Within PET-OMAD-S (machine-learned potential), As$_4$Ga$_4$InSb (Imm2, #44) is found to have an average volume per atom of 24.9 Å³/atom.

Within PBEsol, As$_3$Ba$_2$P$_2$Sb (P1, #1) is found to have an average volume per atom of 27.1 Å³/atom.

AuLa$_2$Pt$_2$ (P4/mbm, #127) was studied in PET-OMAD-S (machine-learned potential), where its average volume per atom equals 23.3 Å³/atom.

GeNiPd$_5$Si$_2$ (Amm2, #38) was studied in PBEsol, where its average volume per atom equals 13.7 Å³/atom.

Within PBEsol, Cr$_4$Ni$_5$Rh$_4$ (I4/m, #87) is found to have an average volume per atom of 11.7 Å³/atom.

AsCdSbSn (R3m, #160) was studied in PBEsol, where its average volume per atom equals 30.9 Å³/atom.

Experimentally, Pt8Ti (I4/mmm) has a volume of 14.96 Å³/atom (diffraction). Pt$_8$Ti (I4/mmm, #139) was studied in HSE06, where its average volume per atom equals 15.0 Å³/atom.

Within PBEsol, Al$_3$InN$_4$O$_4$Zn$_4$ (P1, #1) is found to have an average volume per atom of 11.7 Å³/atom.

Within WC, Lu$_2$NbO$_8$V (I$\bar{4}$m2, #119) is found to have an average volume per atom of 13.3 Å³/atom.

MgPb$_4$Se$_5$ (C2/m, #12) was studied in PET-OMAD-S (machine-learned potential), where its average volume per atom equals 26.8 Å³/atom.

Ga$_2$MgTe$_4$ (I$\bar{4}$2m, #121) was studied in HSE06, where its average volume per atom equals 32.4 Å³/atom.

Within LDA, HgS$_4$SnZn$_2$ (P$\bar{4}$2m, #111) is found to have an average volume per atom of 23.0 Å³/atom.

Within PBEsol, ScHf5C6 (C2/m) is found to have an average volume per atom of 12.2 Å³/atom.

Within r²SCAN, MnPd$_6$Sb (P4/mmm, #123) is found to have an average volume per atom of 15.6 Å³/atom.

Within r²SCAN, CoNi$_4$PdPt$_3$ (Fmm2, #42) is found to have an average volume per atom of 13.0 Å³/atom.

NbV$_5$ (P$\bar{3}$m1, #164) was studied in PBEsol, where its average volume per atom equals 13.7 Å³/atom.

Within MACE-MPA-0 (machine-learned potential), Al$_2$CaMgPt$_2$ (P$\bar{3}$m1, #164) is found to have an average volume per atom of 19.4 Å³/atom.

Experiment gives Ca3GeO (Pm-3m) a volume of 21.14 Å³/atom (diffraction). cubic antiperovskite Ca$_3$GeO (Pm$\bar{3}$m, #221) was studied in MACE-MPA-0+D3(BJ) (machine-learned potential), where its average volume per atom equals 21.1 Å³/atom.

Within PBEsol, MgPb$_6$S$_8$Zn (P$\bar{1}$, #2) is found to have an average volume per atom of 23.5 Å³/atom.

Within PBEsol, RbSnCl3 (Amm2) is found to have an average volume per atom of 33.5 Å³/atom.

LaO2 (P-1) was studied in PBEsol, where its average volume per atom equals 15.8 Å³/atom.

AlGe$_2$PbTi$_4$ (P2/m, #10) was studied in HSE12, where its average volume per atom equals 18.5 Å³/atom.

ClInSb$_2$Se$_4$ (P$\bar{1}$, #2) was studied in PET-OMAD-S (machine-learned potential), where its average volume per atom equals 24.6 Å³/atom.

LaNi2PN (Cmcm) was studied in PBEsol, where its average volume per atom equals 13.4 Å³/atom.

Be$_6$Mn$_8$O$_{24}$SSeSi$_6$ (P23, #195) was studied in PET-OMat-S (machine-learned potential) (remark: not the ground state), where its average volume per atom equals 13.0 Å³/atom.

Within PBEsol, Cu$_3$Ni$_8$ (C2/m, #12) is found to have an average volume per atom of 10.6 Å³/atom.

Within PBEsol, Au$_5$Ni$_4$ (I4/mmm, #139) is found to have an average volume per atom of 14.1 Å³/atom.

Within PBEsol, PtS$_2$Sc$_6$ (P$\bar{6}$2m, #189) is found to have an average volume per atom of 18.4 Å³/atom.

Within SevenNet-0 (machine-learned potential), BiO$_6$ScSr$_2$ (P2$_1$/c, #14) is found to have an average volume per atom of 14.4 Å³/atom.

Experimentally, ZnSe (F-43m) has a volume of 22.76 Å³/atom (diffraction). zinc selenide (ZnSe) (Fm$\bar{3}$m, #225) was studied in MACE-MPA-0 (machine-learned potential), where its average volume per atom equals 19.2 Å³/atom.

Co$_4$CrFe (P$\bar{1}$, #2) was studied in r²SCAN (remark: doubtful: the cells may be in different spin or electronic states, so their differences needn't come from the stated change), where its average volume per atom equals 11.2 Å³/atom.

CuInMg$_4$ (C2/c, #15) was studied in r²SCAN, where its average volume per atom equals 20.7 Å³/atom.